DFT results

ZrMnCoGe (No. 216) | B3LYP+SOC | calculated direct band gap: 1.765 eV
TaSi (No. 62), uniaxial strain ∥ [001]: +0.5% | HSEsol+SOC | near-Fermi-level density of states (DOS, window half-width ≈ 0.2 eV): 0.400 states/eV per atom | strain energy E_s: 0.402 meV atom⁻¹ | applied uniaxial stress (σ > 0 for tension): 1.782 GPa
HfSiS4 (No. 141) | DFT-HSE06 | calculated direct band gap: 2.920 eV | reciprocal of the direction-averaged inverse hole effective mass: 0.913 m_0
In3Al3P2Sb4 (No. 156), at 6 GPa | DFT-HSE06 | calculated bandgap: 0.36 eV
Ca2Rh3Cu (R-3m) | MGGAC | near-Fermi-level density of states (DOS, window half-width ≈ 0.2 eV): 0.843 states/eV per atom
HfZrN (No. 31) | r2SCAN+SOC | enthalpy of formation: -1.37 eV/atom
MgAg2SiS4 (No. 121) | DFT (LDA) | enthalpy of formation: -0.73 eV/atom
NiCoS2 (P-4m2) | rVV10 | cell volume per atom: 16.7 A^3/atom
K3InCl6 (R-3) | vdW-DF3-opt1 | cell volume per atom: 29.4 A^3/atom; vs experiment: K3InCl6 (P21/c): volume = 27.65 Å³/atom (295 K, diffraction)
Si6C4SnGe (No. 8) | DFT-PBEsol | cell volume per atom: 14.6 A^3/atom
AlSbO4 (No. 152) | DFT-PBEsol (remark: without LO-TO splitting) | highest phonon wavenumber at q = 0 (without LO–TO splitting): 916 cm-1
Ag5Zn (Pmmm) | r2SCAN+SOC | near-Fermi-level density of states (DOS, window half-width ≈ 0.2 eV): 0.234 states/eV per atom
rock-salt AgBr | DFT-PBEsol | cell volume per atom: 22.9 A^3/atom; vs experiment: volume = 24.07 Å³/atom (diffraction)
CrB-type ScSi (Cmcm), -3% uniaxial strain along [010] | DFT-r2SCAN | lowest zone-centre optic mode frequency (negative when imaginary): 201.3 cm-1
Mg5ZnTe3Se3 (No. 146) | AM05 | cell volume per atom: 29.1 A^3/atom
In4P3As (Amm2) | DFT-HSE06 | calculated direct band gap: 1.088 eV
Ta5Nb (No. 123) | DFT-PBEsol (remark: without LO-TO splitting) | highest phonon wavenumber at q = 0 (without LO–TO splitting): 193 cm-1
Ag2GaAlS4 (I-4) | PBEsol+D3 | cell volume per atom: 20.6 A^3/atom
Ca3Ru2Au (No. 123) | DFT-HSE06 (remark: doubtful) | enthalpy of formation: 0.07 eV/atom
Hf2Sn (Cmmm), +1% biaxial strain in the (100) plane | PET-OMat-S (machine-learned potential) | lowest zone-centre optic mode frequency (negative when imaginary): 84.21 cm-1
RuCu8 (No. 139), at 6 GPa | PET-MAD-S 1.6 (machine-learned potential) | cell volume per atom: 11.3 A^3/atom
NbNi (No. 123) | DFT (LDA) | elastic stiffness coefficient c13: 174.7 GPa | elastic stiffness coefficient c33: 337.4 GPa | elastic stiffness coefficient c44: 119.5 GPa | Poisson's ratio (Hill): 0.391 | longitudinal wave velocity of the polycrystalline aggregate: 5.611 km s⁻¹ | polycrystalline transverse sound velocity: 2.376 km s⁻¹
ordered HgCl1.5I0.5 (No. 25) | HSE06+D3(BJ) (remark: doubtful: it relaxed to a cell whose proportions differ from the given one's by over 8%) | cell volume per atom: 29.8 A^3/atom
SrLaAgSe3 (Cmcm) | DFT-HSE06 | calculated direct band gap: 2.561 eV